Simulation summary

Formula	Space group	Case	Theory	Remark	Result	lab value
Ba2CdWO6	I4/m	at p = 6 GPa	SevenNet-l3i5 (machine-learned potential)	-	mean atomic volume 15 Å³/atom	-
Sc2NbSiO7	Cm	-	r2SCAN meta-GGA	doubtful: a missing or small moment may come from starting with too little spin, or none	electronic DOS in a window of about ±0.4 eV centered on the Fermi energy 0.334 states/eV per atom	-
wurtzite cadmium selenide	-	under uniaxial strain of +1.5% in the [11-20] direction	r2SCAN meta-GGA	doubtful	average high-frequency dielectric constant 6.408; κ_l,avg (300 K) 7.847 W/m-K; basal-plane (⊥ c) lattice thermal conductivity at room temperature 7.802 W/m-K; κ_L,c(300 K) 7.938 W/m-K; average lattice thermal conductivity of the isotopically pure crystal at room temperature 8.025 W/m-K; mean long-wavelength refractive index 2.531	CdSe (hexagonal, P63mc): thermal conductivity = 6.9 W/(m K) (single crystal, along c, undoped); unstrained CdSe (P63mc): electronic permittivity = 5.8 (from reflectivity near 600 cm-1, infrared reflection), thermal conductivity = 4.53 W/(m K) (295 K), refractive index = 2.5 (single crystal, at 10000 nm); unstrained CdSe (hexagonal, point group 6mm, P63mc): thermal conductivity = 6.2 W/(m K) (single crystal, in the basal plane, 293 K)
TiPd5Zn	P4/mmm	-	SG4	-	formation enthalpy -0.4 eV/atom	-
Li3TaSe2Te2	Cmm2	-	r2SCAN meta-GGA	-	ε_s 5	-
Sc3Hf2ZrNi6	C2/m	-	DFT-LDA	doubtful: it includes the strain energy of another functional's geometry	mixing energy relative to ScZrNi2 and ScHfNi2 in the P4/mmm structure -0.311 meV/atom	-
TaMo3	P4/nmm	-	DFT-LDA	-	mean atomic volume 16 Å³/atom	-
YGe2TaO8	I-4m2	-	r2SCAN meta-GGA	-	lowest ω_opt(Γ) (< 0 if imaginary) 90.50 cm-1; κ_l,avg (300 K) 9.765 W/m-K; basal-plane (⊥ c) lattice thermal conductivity at room temperature 9.194 W/m-K; κ_L,c(300 K) 10.91 W/m-K; average lattice thermal conductivity of the isotopically pure crystal at room temperature 9.808 W/m-K	-
Bi3SbS4O4	Amm2	-	HSE06 hybrid DFT	-	mean atomic volume 18 Å³/atom	-
SrSn2Se3	Immm	-	DFT (PBEsol)	doubtful	average high-frequency dielectric constant 18.68; mean long-wavelength refractive index 4.322	-
C15 TaCr2	-	ε_biax = +2.25% in the (111) plane	DFT (PBEsol)	-	electronic DOS in a window of about ±0.2 eV centered on the Fermi energy 1.011 states/eV per atom; strain energy per atom 14.75 meV/atom; ⟨σ_∥⟩ (tension positive) 7.762 GPa	-
SrLaNi4	F-43m	-	PET-OMat-S (machine-learned potential)	-	mean atomic volume 17 Å³/atom	-
Pd3Ir3GeSi2	P-6	-	DFT-LDA	doubtful: it includes the strain energy of another functional's geometry	formation enthalpy -0.5 eV/atom	-
Sc2SbSe	P4/mmm	-	TM	-	mean atomic volume 23 Å³/atom	-
SrV2PdS8	P-3	-	PBEsol+DMFT	-	maximum long-time d-shell magnetic moment in the paramagnetic phase 0.058 Bohr magnetons; instantaneous d-shell moment (maximum over sites) 1.716 Bohr magnetons	-
CaRhSn3	I4mm	-	PET-OMAD-S (machine-learned potential)	without LO-TO splitting	highest Γ-point phonon frequency 231 cm-1	-
LiGe2H3O5	P1	-	r2SCAN meta-GGA	-	lowest ω_opt(Γ) (< 0 if imaginary) 56.86 cm-1; average high-frequency dielectric constant 2.808; mean long-wavelength refractive index 1.676	-
LaPdZnGe2	I-4m2	ε_biax = +1% in the (110) plane	HSE06 hybrid DFT	-	mean atomic volume 20 Å³/atom	-
ordered Cd0.25Zn0.75Se	R3m	ε_biax = +1.2% in the (11-20) plane	Stillinger-Weber (force field)	-	mean atomic volume 24 Å³/atom	-
HgGa4As4S	R3m	-	DFT (PBEsol)	-	formation enthalpy -0.3 eV/atom	-
HfZrPtN	P-6m2	-	LDA+SOC	-	electronic DOS in a window of about ±0.2 eV centered on the Fermi energy 0.742 states/eV per atom	-
ThCr2Si2-type LaNi2As2	-	ε_biax = +0.75% in the (001) plane	r2SCAN meta-GGA	-	strain along the (001) plane normal -1.630 %	-
Ge4AsP3	I4mm	-	MACE-MPA-0 (machine-learned potential)	-	lowest ω_opt(Γ) (< 0 if imaginary) 79.88 cm-1	-
NbCu	P6_3/mmc	-	PET-MAD-S 1.6 (machine-learned potential)	doubtful: it relaxed to a cell whose proportions differ from the given one's by over 8%; without LO-TO splitting	highest Γ-point phonon frequency 239 cm-1	-